- InAl3PSb3 (R3m): LDA volume 27.2 Å³/atom
- B2 PdCu (No. 221), 12 GPa: PET-OMAD-S (machine-learned potential) volume 12.2 Å³/atom; vs measured: PdCu (Pm-3m) at ambient pressure: volume 13.34 Å³/atom (diffraction)
- ordered Cd₀.₂Zn₀.₈Te (No. 156), (0001) in-plane biaxial strain of +2%: PBEsol volume 29.9 Å³/atom
- Mg₄LaZn (No. 123): MACE-MPA-0 (machine-learned potential) volume 24.2 Å³/atom
- TiPt₂ (No. 63): PBEsol volume 15.1 Å³/atom
- ordered Sc₀.₂₅In₀.₂₅Al₀.₅N (No. 166), 5 GPa: SCAN volume 9.9 Å³/atom
- YCuZnAl₂ (No. 107): HSE12s volume 18.0 Å³/atom
- PbGeAs2 (I-42d): vdW-DF3-opt1 volume 25.7 Å³/atom
- Sr₂NiCu (No. 160): SCAN+rVV10 volume 29.3 Å³/atom
- TaPb2CGe2 (I-4m2): SevenNet-0 (machine-learned potential) volume 24.4 Å³/atom
- Mg2Ta2Ti (I4/mmm): r2SCAN volume 18.9 Å³/atom
- RbScZnBr₄Cl₂ (No. 5): r2SCAN volume 32.7 Å³/atom